Calculated properties

r2SCAN run on Mn3O4 (trimanganese tetroxide) (Pbam, no. 55) finished: volume per atom = 10.0 A^3/atom [measured: Mn3O4 (I41/amd): volume = 11.21 Å³/atom (diffraction)]
r2SCAN run on MgCo3B2 (P6/mmm, no. 191) finished: volume per atom = 9.9 A^3/atom